{"formula": "orthorhombic TiTaGe₂Si₂", "sg": "No. 22", "case": "(110) facet, 8.4 Å film", "xc": "DFT-LDA", "surface energy [J/m2]": 2.44}
{"formula": "Ga5P2As3", "sg": "Cm", "case": "(010) surface, 3.9 Å film", "xc": "HSE06@PBE", "theoretical smallest direct gap [eV]": 2.468, "measured": "bulk GaAs0.6P0.4 (alloy, F-43m): band gap 1.91 eV (300 K)"}